Simulation summary

Compound  Symmetry  System  Method  Remark  Result  measured
PbTi2SiO6  Fm-3m  under 8 GPa pressure  rMS-RPBEl  -  mh* (harmonic average over directions) 0.380 m₀  -
ordered Cu4Sn0.5Ge0.5  P422  uniaxially strained by +1% along [110], zero transverse strain  mBEEF  -  average DOS within approximately ±0.2 eV of the Fermi level 0.249 states/eV per atom  -
Ag3CrH6  C2/m  -  PET-OMat-S (machine-learned potential)  doubtful: it relaxed to a cell whose proportions differ from the given one's by over 8%  formation energy 0.28 eV per atom  -
Pt4NiGa  Cmmm  collinear AFM, moments changing sign from one (001) plane to the next  DFT-PBEsol  -  magnetic moment per atom 0.00 μ_B/atom  -
C2N2O6S2  C2/c  under 6 GPa pressure  r²SCAN+D4+SOC  -  volume per atom 10.5 Å³/atom  -
Au2Co2TeO6  C2/m  +4.5% biaxial strain in the (010) plane  OFR2  -  magnetic moment per atom 0.54 μ_B/atom  -
FeSiAl  I4mm  -  PBEsol+SOC  -  average DOS within approximately ±0.2 eV of the Fermi level 0.393 states/eV per atom; maximum local spin moment 0.996 Bohr magnetons; maximum absolute m_orb over all atomic sites 0.015 Bohr magnetons  -
TaCoCu4  F-43m  -  PBEsol+SOC  -  average DOS within approximately ±0.2 eV of the Fermi level 0.391 states/eV per atom  -
tetragonal SrSnO3  I4/mcm  -  DFT-PBEsol  -  volume per atom 13.3 Å³/atom  SrSnO3 (Pnma): volume 13.13 Å³/atom (diffraction)
RbPbAs  P63mc  -  DFT-PBEsol  -  electron effective mass 0.70 m₀  -
Ca2CdO3  P-3m1  in the Ca2MgO3 lattice  DFT-r2SCAN  -  ΘD (elastic) 570.4 K  -
C17H15NO4  P1  -  r²SCAN+D3(BJ)-ATM  -  formation energy -0.16 eV per atom  -
CS2  P42/mnm  -  HSE06+D3  -  electron effective mass 1.54 m₀  -
KAgCl3  R-3c  -1.6% equibiaxial strain in (0001)  DFT-r2SCAN  -  cell parameter a 7.045 Å; c 17.63 Å; density ρ 3.330 g/cm3; nearest-neighbor distance averaged over all atoms 2.668 Å; shortest Ag–neighbor distance in the first coordination shell 2.525 Å; first-shell Ag bond distance (max.) 2.525 Å  -
NbZn2Ge  P4/mmm  -  MS-B86bl  -  average DOS within approximately ±0.2 eV of the Fermi level 0.532 states/eV per atom; average vF 5.654 10⁵ m/s  -
HgGaCl4  P-1  under 2 GPa pressure  B3PW91  -  computed bandgap 4.17 eV  -